DFT results

Ba₄Fe₄O₁₁ in P1 / HSE06 hybrid DFT / calculated band gap 1.8 eV
La₁₆Bi₁₆O₄₇S in P1 / B3LYP / calculated band gap 4.5 eV
LiCu₂S₂ in P-3m1 / r2SCAN meta-GGA / calculated band gap 0.0 eV
MgSnO₃ in R32 / DD-r²SCANH with spin-orbit coupling / calculated band gap 5.4 eV; vs measured: MgSnO3 (phase not stated): optical gap = 3.38 eV (film, direct allowed, spray-deposited from 1:1 Mg:Sn solution, annealed at 500 C, Tauc plot)
GdSeI in Pmmn / HSE06 hybrid DFT / calculated band gap 3.1 eV
wurtzite ZnTe / G0W0 with spin-orbit coupling / calculated band gap 2.3 eV; vs measured: ZnTe (P63mc): band gap = 2.3 eV (nanostructure, micro-photoluminescence of single nanowires at room temperature)
ZrSnO₄ in Cmmm / evGW0 / calculated band gap 4.6 eV
CsSmZnTe₃ in Cmcm / HSE06 hybrid DFT (remark: 4f levels left out) / calculated band gap 2.1 eV